DFT results

- In2GaP3 [Immm]: PET-MAD-S 1.6 (machine-learned potential) lowest q = 0 optical phonon frequency ν_opt (minus sign if imaginary) -98.17 cm-1
- hexagonal V4AuAlC2 [P-6m2, #187]: MACE-MPA-0 (machine-learned potential) lowest q = 0 optical phonon frequency ν_opt (minus sign if imaginary) 62.18 cm-1
- tetragonal Mn3FePt4 [P4/mmm, #123]: hybrid DFT (HSE06) (remark: not the ground state; doubtful: the cell isn't fully relaxed) cell volume per atom 15.1 Å^3/atom
- tetragonal VFe2Ni3 [P4/mmm, #123], biaxial ε_∥ = +0.8%, (001) plane: MACE-MPA-0 (machine-learned potential) strain energy 1.416 meV per atom, average in-plane normal stress (+ tensile, − compressive) 2.413 GPa
- triclinic C12H12N2Te2 [P-1, #2], P = 2 GPa: r²SCAN0 computed E_g^dir 2.801 eV
- cubic Cu6SnO8 [Fm-3m, #225], P = 3 GPa: BLYP electronic density of states near the Fermi level (within about 0.4 eV) 0.439 states/eV per atom
- cubic InNiSb [F-43m, #216]: HSE12s cell volume per atom 19.7 Å^3/atom
- orthorhombic HfZrNi2Au [Cmmm, #65], biaxial ε_∥ = +2%, (001) plane: WC+SOC (remark: doubtful) electronic density of states near the Fermi level (within about 0.2 eV) 0.595 states/eV per atom
- Ca2GeS4 [P21/m]: DFT (r2SCAN) cell volume per atom 23.0 Å^3/atom
- monoclinic Au2GaS3 [Cc, #9]: DFT (r2SCAN) ΔE_f -0.25 eV/atom
- hexagonal ZnPd3 [P63/mmc, #194]: DFT (r2SCAN) calculated density 10.96 g/cm³, mean nearest-neighbor separation 2.719 Å, a-axis length 5.493 Å, lattice parameter c 4.459 Å, average distance from the Zn site to its 12 nearest neighbors 2.736 Å
- L10 NiFe: MS-B86bl net spin moment 1.71 μB/atom; vs experiment: Fe0.5Ni0.5 (alloy, Fm-3m): saturation moment per atom 1.65 μB (magnetisation)